[LDA] niobium tungsten oxide NbWO4 (Cmmm), (010) surface plane, 3.5 Å thin film: average DOS within approximately ±0.2 eV of the Fermi level = 0.640 states/eV per atom
[EAM (force field)] intermetallic Fe2MoNi2 (C2/m): Voigt–Reuss–Hill shear modulus = 58.96 GPa, aggregate Young's modulus Y (VRH) = 156.5 GPa, highest Γ-point phonon frequency of the simulation cell = 280.5 cm⁻¹, mixing enthalpy with respect to C2/m Fe3Ni2 and C2/m Mo3Ni2 = -15.22 meV per atom, Poisson's ratio νH in the Hill approximation = 0.327, longitudinal acoustic velocity (polycrystalline average) = 5.159 km/s
[revPBE] InSn (C2/m): formation energy per atom = 0.04 eV per atom
[MACE-MPA-0+D3(BJ) (machine-learned potential)] W2MoS5Se (Cm), sheet, 1 ML: formation energy per atom = -0.81 eV per atom
[GGA-PBE] cadmium mercury telluride CdHg2Te3 (C2), copper on the mercury site, site fraction 1/8: substitution energy E_sub = 0.78 eV
[rVV10] PbGeBr2I2 (P2/m): Voigt–Reuss–Hill shear modulus = 9.09 GPa, aggregate Young's modulus Y (VRH) = 23.54 GPa, Poisson's ratio νH in the Hill approximation = 0.296
[PBE+D3(BJ)] zirconium titanium sulfide ZrTiS4 (P-3m1), neutral zirconium self-interstitial, +1% biaxial (0001) strain, 24-atom supercell, elemental reference states: formation energy = -3.07 eV
[GGA-PBE] HfTiO4 (P2/c), (001) surface, 7.7 Å film: VBM depth below vacuum = 6.11 eV
[GGA-PBE] lanthanum nickel silicide LaNi2Si (R-3m), (11-20) surface plane, 4.0 Å thin film: electron work function = 3.64 eV
[LDA] Sb2ScFeO6 (R3m) (remark: not the ground state): formation energy per atom = -1.95 eV per atom
[r²SCAN] Al4As3Sb (Pmm2): a-axis lattice constant = 4.104 Å, b-axis length = 8.218 Å, c lattice constant = 5.791 Å
[r2SCAN+D3(BJ)] In2Ga3PAs4 (R3m): direction-averaged hole mass mh (harmonic mean) = 0.104 m0
[GGA-PBEsol] magnesium ruthenium nitride MgRuN2 (R3m), (11-20) surface plane, 4.9 Å thin film (remark: doubtful: it includes the strain energy of another functional's geometry): surface energy per unit area = 0.94 J/m2
[HSE06@PBE] (010)-oriented orthorhombic dicadmium stannate surface, 14.9 Å thin film: electron affinity χ = 5.22 eV
[vdW-DF-cx] (110)-oriented boron antimonide surface (F-43m), 7.4 Å thin film (remark: doubtful: it includes the strain energy of another functional's geometry): surface energy per unit area = 1.44 J/m2
[GGA-PBEsol] Ca3TiCBi2 (P-6m2), S substituting for Bi, 1 in 8 (remark: doubtful: it includes the strain energy of another functional's geometry): substitution energy E_sub = -1.47 eV
[WC] cuprite (red copper oxide), (111) surface plane, 7.3 Å thin film: calculated energy gap = 0.57 eV [expt.: bulk Cu2O (Pn-3m): band gap 2.2 eV (direct)]
[r²SCAN] (001)-oriented titanium(IV) oxide surface (Pnma), 18.1 Å thin film: calculated direct gap Eg,dir = 3.200 eV [expt.: bulk TiO2 (anatase, I41/amd): smallest direct gap 3.98 eV (experiment quoted from earlier work)]
[r²SCAN] Hf3Se5S, sheet: VBM depth below vacuum = 6.71 eV
[GGA-PBEsol] CoAg (P-6m2): volume = 13.8 Å³/atom
[PBE+D3(BJ)] ZrTiS2Se2 (Pm), sheet, number of layers: 2 (remark: doubtful): average DOS within approximately ±0.2 eV of the Fermi level = 0.120 states/eV per atom
[GGA-PBE] tungsten silicide, (001) film, approx. thickness 12 Å, Ge instead of the outermost Si: nearest-neighbor distance averaged over all atoms = 2.617 Å, distance between the outermost atomic planes = 10.76 Å, substituent–host nearest-neighbor distance in the film = 2.722 Å
[PBE+D3(BJ)] SnSSe (P63mc), sheet, number of layers: 2: cleavage energy = 0.36 J/m2
[PET-MAD-S 1.6+D3(BJ) (machine-learned potential)] SnPtS2Se2 (C2/m), sheet, number of layers: 3: cleavage energy = 0.35 J/m2
[PET-OMAD-S (machine-learned potential)] SnGe5Si10 (P1): bulk elastic modulus = 76 GPa
[PBE+D3(BJ)] Al3P2As (P3m1), (11-20) surface, 7.8 Å film: calculated energy gap = 1.27 eV
[LAK] SnSiO4 (Cmmm), (010) surface, 6.4 Å film: electron affinity χ = 5.38 eV
[GGA-PBEsol] cerium zirconium oxide CeZr3O8 (Amm2), scandium on the zirconium site (site 1 of 2), site fraction 1/6: a-axis lattice constant = 3.668 Å, b-axis length = 7.205 Å, c lattice constant = 10.47 Å, average distance from the dopant site to its 8 nearest neighbors = 2.250 Å, atomic volume change ΔΩ/Ω0 = -0.269 %
[PBE+D3(BJ)] GeSiO4 (Cmmm), Cl substituting for O (next to 1 Ge and 2 Si), 1 in 16 (remark: doubtful: it includes the strain energy of another functional's geometry): substitution energy E_sub = 5.36 eV
[PBEsol+D3(BJ)] InGaSSe (Cm), sheet, 2 layers: calculated energy gap = 1.35 eV
[GGA-PBE] bismuth arsenide Bi3As5 (R3m), germanium on the arsenic site (next to 3 Bi), dopant: Ge, 5% (remark: doubtful: differences from other cells or methods may come from unequal k-meshes, smearings or other settings): c lattice constant = 11.44 Å, average distance from the dopant site to its 3 nearest neighbors = 2.815 Å, atomic volume change ΔΩ/Ω0 = 0.788 %
[GGA-PBE] FeSeS (Pmn21) (remark: doubtful: it includes the strain energy of another functional's geometry): formation energy per atom = -0.41 eV per atom